Simulation summary

## BaSi2 (P6/mmm)
DFT-LDA results
calculated energy gap: 0.00 eV
experiment: BaSi2 (phase not stated): band gap 1.3 eV (indirect, approximate)

## CaSrZr2O6 (Amm2)
GGA-PBE results
enthalpy of formation: -3.24 eV/atom

## wurtzite ZnTe, -1% uniaxial deformation along [0001]
bond-order (force field) results
strain-induced change in total energy: 0.655 meV per atom
σ (uniaxial, tension positive): -0.754 GPa

## MnFeCoNi5 (Pmm2), -0.5% equibiaxial strain in (001)
GGA-PBEsol results
DOS within ~0.2 eV of E_F: 0.839 states/eV per atom
near-E_F spin polarization: -14.49 %
maximum local spin moment: 3.084 μB
strain-induced change in total energy: 0.456 meV per atom
⟨σ_∥⟩ (tension positive): -1.347 GPa

## tausonite (SrTiO3)
optB88-vdW results
bulk elastic modulus: 178 GPa
experiment: bulk modulus 177 GPa (cubic perovskite, resonant ultrasound spectroscopy)

## alpha-quartz SiO2 (P3_221)
r²SCAN results
CBM effective mass: 0.50 m_e
experiment: SiO2 (amorphous): electron mass 0.5 m_e (film, tunnelling effective mass, thermally grown thin oxide, Fowler-Nordheim tunnelling)

## SrAl2ZrO6 (I-42m)
HSE06@PBE results
calculated E_g^dir: 4.695 eV

## BN, free-standing 2D crystal, biaxial strain ε_∥ = +0.75%
r²SCAN results
ionization potential: 6.07 eV